hafnium titanate (HfTiO4) in P21212
functional: r2SCAN meta-GGA
formation enthalpy: -3.52 eV atom⁻¹
observed: HfTiO4 (orthorhombic alpha-PbO2 type, disordered, Pbcn): formation enthalpy = -2034 kJ/mol, or -3.513 eV/atom (powder, 298 K, oxide-melt solution calorimetry with tabulated oxide enthalpies)